Computed values

1. tetragonal NdRh2As2 [P4/nmm]: SCAN (remark: doubtful: it includes the strain energy of another functional's geometry) energy of formation -1.07 eV/atom
2. Sc2InAlN4 [P3m1]: GGA-PBEsol lattice constant a 3.448 Å, lattice constant c 10.50 Å, density 4.421 g/cm³, mean distance to the nearest neighbour 2.022 Å
3. tetragonal YSc2As3 [P4/mmm]: r²SCAN density 5.061 g/cm³, mean distance to the nearest neighbour 2.763 Å, lattice constant a 3.971 Å, lattice constant c 16.79 Å, mean distance from the As site to its 6 nearest neighbours 2.805 Å
4. trigonal ordered Hg0.5Zn0.5Se [P3m1]: r²SCAN energy of formation -0.51 eV/atom
5. monoclinic NiTi2As2O10 [P21/c]: PBE+U volume 12.9 Å³/atom
6. B-Nb2O5 [C2/c]: GGA-PBEsol calculated band gap 2.50 eV; vs measured: Nb2O5 (phase not stated): band gap 3.4 eV (n-type)
7. tetragonal MoAl2 [P4/mmm]: PET-OMat-S (machine-learned potential) lowest optical phonon at the zone centre (negative if imaginary) 156.5 cm⁻¹
8. Mn2ZnS3 [Immm], +4.5% uniaxial strain along [001], other dimensions held: GGA-PBEsol (remark: not the ground state) net moment 1.49 μB/atom
9. Cd3Hg3Se2Te4 [P3m1]: GGA-PBEsol calculated band gap 0.00 eV
10. Sc [R-3m], +2% biaxial strain in the (0001) plane: DFT-LDA calculated band gap 0.00 eV; vs measured: unstrained Sc (P63/mmc): band gap 0 eV (a metal, no gap)
11. tetragonal HfGeSi2O8 [I-4m2], +2% biaxial strain parallel to (110): GGA-PBEsol mean electron mass 0.35 m_e
12. trigonal Ba2CaTi3O9 [P-3m1]: GGA-PBEsol (remark: doubtful) hole mass (harmonic mean over directions) 1.154 m_e
13. trigonal ordered Cd0.5Zn0.5S [P3m1], -3% biaxial strain parallel to (0001): HSEsol calculated smallest direct gap 2.093 eV
14. orthorhombic DyFeSi2 [Immm]: GGA-PBE lattice constant a 4.007 Å, lattice constant b 8.556 Å, lattice constant c 15.33 Å
15. monoclinic ordered Ge0.5Si0.5O2 [P21], (100) in-plane biaxial strain of -3.6%, no out-of-plane cell relaxation: GGA-PBE (remark: doubtful) mean distance to the nearest neighbour 1.685 Å, shortest distance from Ge to its first shell of neighbours 1.767 Å, longest distance from Ge to its first shell of neighbours 1.780 Å
16. orthorhombic PbCdSeTe [Amm2], pressure: 4 GPa: SevenNet-l3i5 (machine-learned potential) volume 28.1 Å³/atom
17. Pb2HfTiO6 [Amm2]: GGA-PBEsol hole mass (harmonic mean over directions) 0.545 m_e
18. K2LaLuS4 [C2/m]: r²SCAN (remark: doubtful) mean electron mass 0.64 m_e
19. tetragonal Mn2Ni [I4/mmm]: MEAM (force field) (remark: not the ground state) lowest optical phonon at the zone centre (negative if imaginary) 132.4 cm⁻¹
20. orthorhombic ordered Na0.5Li0.5Si [Imm2], pressure: 3 GPa: MACE-MPA-0 (machine-learned potential) (remark: doubtful: it relaxed to a cell whose proportions differ from the given one's by over 8%) volume 21.4 Å³/atom
21. alpha-SnO: rev-vdW-DF2 volume 17.9 Å³/atom; vs measured: volume 17.46 Å³/atom (diffraction)
22. monoclinic Cd3In2GeO8 [Cm]: GGA-PBE calculated band gap 0.34 eV
23. SiO2 [P1], +1% biaxial strain in the (001) plane, other dimensions held: GGA-PBEsol mean electron mass 0.58 m_e; vs measured: SiO2 (amorphous): electron mass 0.5 m_e (film, tunnelling effective mass, thermally grown thin oxide, Fowler-Nordheim tunnelling)
24. ordered Hf0.4Zr0.6S2, free-standing 2D crystal, ε_biax = +1.2% in plane: PET-MAD-S 1.6 (machine-learned potential) (remark: without LO-TO splitting) top optical phonon 343 cm-1